Simulation summary

Formula & Symmetry & Method & Remark & Highest optical phonon frequency at Γ [cm^-1] & experiment \\
\hline
orthorhombic PbB$_5$O$_7$F$_3$ & Cmc2$_1$ & DFT-r2SCAN & without LO-TO splitting & 1456 & - \\
BaAg & Pnma & DFT-r2SCAN & without LO-TO splitting & 94 & - \\
rhombohedral Ba$_3$SeO$_6$ & R$\bar{3}$ & DFT-r2SCAN & without LO-TO splitting & 699 & - \\
triclinic lanthanum disilicate (La$_2$Si$_2$O$_7$) & P1 & DFT-r2SCAN & without LO-TO splitting & 1002 & - \\
YNiSi & Pnma & DFT-r2SCAN & without LO-TO splitting & 340 & - \\
trigonal cadmium(II) oxide (CdO) & P3m1 & DFT-r2SCAN & without LO-TO splitting & 458 & CdO (rocksalt, Fm-3m): highest zone-centre phonon 262 cm⁻¹ (infrared measurements) \\
monoclinic Se$_3$S$_2$ & Cc & r²SCAN+rVV10 & without LO-TO splitting & 424 & - \\
chalcopyrite silver aluminium sulfide & - & DFT-r2SCAN & without LO-TO splitting & 441 & - \\
Mg6Cu16Si7 & Fm-3m & DFT-r2SCAN & without LO-TO splitting & 410 & - \\
tetragonal ordered Mg$_{0.5}$Cd$_{0.5}$SnAs$_2$ & I$\bar{4}$ & r²SCAN+rVV10 & without LO-TO splitting & 293 & - \\
Rb2PtSe2 & Immm & r²SCAN+rVV10 & without LO-TO splitting & 216 & - \\
pyroxene CaMnGe$_2$O$_6$ & - & r²SCAN+U & without LO-TO splitting & 836 & - \\
orthorhombic BaMgSe$_2$ & Pnma & r²SCAN+rVV10 & without LO-TO splitting & 312 & - \\
trigonal AgNiInF$_6$ & P$\bar{3}$1c & r²SCAN+U & without LO-TO splitting & 477 & - \\
sodalite-type Ca$_4$Al$_6$O$_{12}$S & I$\bar{4}$3m & DFT-r2SCAN & without LO-TO splitting & 894 & - \\
Ti(CO3)2 & P21/c & DFT-r2SCAN & without LO-TO splitting & 1597 & - \\
cubic La$_3$Sc$_5$O$_{12}$ & Ia$\bar{3}$d & DFT-r2SCAN & without LO-TO splitting & 715 & - \\
monoclinic K$_2$Sc$_2$NpS$_6$ & C2/m & r²SCAN+rVV10 & without LO-TO splitting & 322 & - \\
MnF4 & I41/a & r²SCAN+U & without LO-TO splitting & 766 & - \\
monoclinic KVO$_2$(SeO$_4$)·3H$_2$O & P2$_1$ & DFT-r2SCAN & without LO-TO splitting & 3685 & - \\
hexagonal NaBeAs & P6$_3$/mmc & DFT-r2SCAN & without LO-TO splitting & 582 & - \\
CdI2-type cobalt iodide & - & r²SCAN+U+rVV10 & without LO-TO splitting & 166 & - \\
orthorhombic MgPdRh$_2$O$_6$ & Cmmm & DFT-r2SCAN & has imaginary modes; without LO-TO splitting & 756 & - \\
orthorhombic YMgScSe$_4$ & Imma & r²SCAN+rVV10 & without LO-TO splitting & 276 & - \\